| Crystal | Space group | Case | Functional | Volume [Å³/atom] | expt. |
|---|---|---|---|---|---|
| SrNi2Si2N | I4/mmm | - | PBEsol | 14.3 | - |
| AlBIn2N4 | I-4 | +2% uniaxial strain along [110] | PET-OMat-S (machine-learned potential) | 11.5 | - |
| γ-indium monoselenide | R3m | +3% uniaxial strain along [1-100] | PET-OMAD-S+D3(BJ) (machine-learned potential) | 27.6 | - |
| ordered Hg0.5Cd0.5S | Cm | - | PET-OMat-S (machine-learned potential) | 26.6 | - |
| IrNbZn | Cmcm | - | LDA | 15.2 | - |
| CdMg2Se4Zn | P-4m2 | - | PBEsol | 25.6 | - |
| SnSi7 | Pmm2 | at 1 GPa | GFN1-xTB (tight binding) | 22.7 | - |
| Mg2SeTe | R-3m | - | LDA | 22.2 | - |
| Fe2S4Sr | I4/m | - | PBEsol | 19.3 | - |
| AgAlScY | F-43m | - | r2SCAN | 22.0 | - |
| chalcopyrite ZnGeSb2 | I-42d | +3% biaxial strain in the (001) plane | PET-OMAD-S (machine-learned potential) | 28.9 | - |
| α-tantalum hemicarbide | P-3m1 | - | PET-OMAD-S (machine-learned potential) | 13.6 | volume 13.77 Å³/atom (293 K, diffraction) |
| Cd4SSe2Te | R3m | +2% biaxial strain in the (10-10) plane | HISS | 29.6 | - |
| ordered Mg0.75Cd0.25As2 | C222 | - | PET-OMAD-S (machine-learned potential) | 23.9 | - |
| CsGeI6Sb | P312 | at 4 GPa | LAK | 41.3 | - |
| Al2GaInSb4 | C2/m | - | MACE-MPA-0 (machine-learned potential) | 25.1 | - |
| Zr2N2Te | P63/mmc | -2% biaxial strain in the (0001) plane | r2SCAN | 16.3 | - |
| F6NaRb2Zn | Fm-3m | - | optPBE-vdW | 15.7 | - |
| beta-BaHfO8P2 | - | -0.75% biaxial strain in the (0001) plane | MACE-MPA-0 (machine-learned potential) | 15.5 | - |
| LuZr2N3 | I4/mmm | - | r²SCAN-L | 12.4 | - |
| Nb2NiSi2 | Immm | - | HSE06 | 14.0 | - |
| Cd3Se2Te | P3m1 | +3% biaxial strain in the (0001) plane | PBE0 | 32.1 | - |
| Hf5Sc | P-62m | - | PBEsol | 21.7 | - |
| InO2Rb | R-3m | - | PBEsol | 15.4 | - |